DFT results

We ran r2SCAN+D3(BJ) on dibismuth tritelluride [R3m, rhombohedral] and found that its volume is 35.4 Å³/atom. When Bi2Te3 (R-3m) is measured, the volume is 33.95 Å³/atom (diffraction).
When PtPd3As [C2/m] is calculated with vdW-DF (remark: doubtful: it includes the strain energy of another functional's geometry), the formation energy is -0.09 eV/atom.
We ran PET-OMat-S (machine-learned potential) on La2FeCoCGe2(010) surface [Cm, monoclinic] (10.1 Å thick film) and found that its surface energy is 1.41 J/m2.
We ran r2SCAN meta-GGA on a neutral P vacancy (site 1 of 3) in InAl5P3Sb3 [P3m1] (48-atom cell) (remark: doubtful) and found that its net spin moment of the cell is 0.218 μB and its largest spin moment on one atom is 0.018 μB.